Calculated properties

crystal, space group, case, measured, theory, remark, result
Mg₅CdZn₂O₈, "P4/mmm, No. 123", pressurized to 10 GPa, -, PBEsol, -, computed bandgap energy 1.07 eV
LuCd₂, "P6/mmm, No. 191", -, -, PBEsol, -, "N(E) within ~0.2 eV of E_F 0.590 states/eV per atom; Fermi-surface average of v_F 6.559 10⁵ m/s; directionally averaged bare plasma frequency 5.970 eV; bare in-plane plasma frequency ω_p,ab 5.311 eV; Drude plasma energy ħω_p along the c axis 7.105 eV; direction-averaged ρλ 10.19 10⁻¹⁶ Ω m²"
Ag₂HgSnS₄, "I-42m, No. 121", -, "Ag2HgSnS4 (wurtzite-stannite, Pmn21): band gap 1.32 eV", HISS, -, computed lowest direct band-gap energy E_dir 1.544 eV; harmonic mean of the directional hole effective masses 0.384 m_e
GaAl₂N₃, "I-4m2, No. 119", -3% (001) biaxial strain, -, PBEsol, -, cell volume per atom 10.5 Å3/atom
TaAl, "P2₁/m, No. 11", -, -, r2SCAN, -, crystallographic density D_x 10.42 g cm⁻³; mean distance to the closest neighbouring atom 2.698 angstrom; cell length a 2.888 angstrom; cell parameter along the b axis 4.503 angstrom; lattice parameter c 5.145 angstrom; lattice angle β of the conventional cell 97.80 degrees
rock-salt GaTe, -, sheared by +6.75% between the [001] and [110] axes, -, r2SCAN, -, wavenumber of the lowest-lying optical phonon at the Brillouin zone centre (negative if imaginary) 54.44 cm^-1
ScSbSe3, P21/m, -, -, PBEsol, doubtful, static k value 40.6
YSc₂InN₄, "I4/mmm, No. 139", -, -, r2SCAN, doubtful, harmonic mean of the directional hole effective masses 0.536 m_e
ScRhCuSi2, I-4m2, -, -, LDA, doubtful: it includes the strain energy of another functional's geometry, formation enthalpy -0.77 eV atom⁻¹
Cd6SeS3Te2, C2, -, -, PBEsol, -, incompressibility 52 GPa
HP1-SiS2, P21/c, -, SiS2 (Ibam): density 2020 kg/m³ (298 K), HSE06+D3, -, cell length a 6.383 angstrom; cell parameter along the b axis 7.893 angstrom; lattice parameter c 5.856 angstrom; crystallographic density D_x 2.137 g cm⁻³; mean distance to the closest neighbouring atom 2.123 angstrom; lattice angle β of the conventional cell 103.8 degrees
HgZnSTe, "I2₁2₁2₁, No. 24", uniaxial strain ∥ [001]: +0.75%, -, DD-r²SCANH, -, computed lowest direct band-gap energy E_dir 1.237 eV
InS, "Pnnm, No. 58", -, "smallest direct gap 2.58 eV (orthorhombic, single crystal, 10 K, optical absorption)", HSE06, doubtful: the result may owe much to the strain of another method's geometry, computed lowest direct band-gap energy E_dir 2.568 eV
BaSrPdGa, "R3m, No. 160", pressurized to 4 GPa, -, r2SCAN, -, relative change in volume ΔV/V_0 -15.10 %
Ti₂Ir, "I4/mmm, No. 139", -, -, HISS+SOC, -, cell volume per atom 15.0 Å3/atom
CsRbLi4BiSb, Pmm2, -, -, r2SCAN, -, computed lowest direct band-gap energy E_dir 0.881 eV
Ba₂Cd₆BiSb, "Amm2, No. 38", -, -, r2SCAN, -, computed bandgap energy 0.00 eV
Ti₄Ir, "I4/m, No. 87", -, -, MACE-MPA-0 (machine-learned potential), -, formation enthalpy -0.46 eV atom⁻¹
Ti₂S₄Br₃Cl, "P1, No. 1", -, -, r²SCAN+D3(BJ), -, crystallographic density D_x 3.540 g cm⁻³; mean distance to the closest neighbouring atom 2.315 angstrom; cell length a 6.490 angstrom; cell parameter along the b axis 6.532 angstrom; lattice parameter c 6.948 angstrom; mean bond length at the Ti site for 8-fold coordination 2.553 angstrom
AuBiOS, "Cmme, No. 67", -, -, MACE-MPA-0 (machine-learned potential), -, cell volume per atom 18.7 Å3/atom
Mg₂AgInSe₄, "I-42m, No. 121", "+1.5% (100) biaxial strain, out-of-plane dimension fixed", -, EV93, -, mean electronic dielectric constant ε_∞ 5.484; long-wavelength index of refraction (isotropic average) 2.342
HfZrTi₂S₈, "P3m1, No. 156", "under uniaxial strain of -3% in the [11-20] direction, other dimensions fixed", -, r²SCAN+D3(BJ), -, mean distance to the closest neighbouring atom 2.468 angstrom; smallest first-neighbour distance of sulfur 2.424 angstrom; longest S bond length in the first coordination shell 2.536 angstrom
Ba₂ScBiO₆, "Fm-3m, No. 225", -, -, rMS-RPBEl, -, cell volume per atom 15.3 Å3/atom
WSeS, "P-3m1, No. 164", 4/4 superlattice, "WSeS (P3m1): optical gap 1.89 eV (film, 1 layer, 4 K, reflectance contrast and photoluminescence)", rVV10, -, computed bandgap energy 0.71 eV
CoAl, "P6/mmm, No. 191", -, -, r2SCAN, -, wavenumber of the lowest-lying optical phonon at the Brillouin zone centre (negative if imaginary) 77.41 cm^-1
NbPd₂, "Immm, No. 71", -, -, r2SCAN, -, crystallographic density D_x 10.87 g cm⁻³; mean distance to the closest neighbouring atom 2.796 angstrom; cell length a 2.827 angstrom; cell parameter along the b axis 3.928 angstrom; lattice parameter c 8.415 angstrom; mean bond length between the Nb site and its 12 nearest neighbours 2.803 angstrom
AlB₂N₃, "Cm, No. 8", -, -, rev-vdW-DF2, -, cell volume per atom 8.7 Å3/atom
CuAu-ordered InGaP₂, -, uniaxial strain ∥ [001]: +0.5%, -, GFN1-xTB (tight binding), -, cell volume per atom 24.1 Å3/atom
BaCuSi, P63/mmc, -, -, vdW-DF3-opt2, -, computed bandgap energy 0.00 eV
LaPbSbO6, P312, -, -, mTASK, -, average electron effective mass 0.70 m_e
InGa₄PAs₄, "R3m, No. 160", pressurized to 3 GPa, -, r²SCAN+D4, -, computed lowest direct band-gap energy E_dir 0.798 eV
Al₃BN₂P₂, "P3m1, No. 156", -, -, rMS-RPBEl, -, N(E) within ~0.2 eV of E_F 0.039 states/eV per atom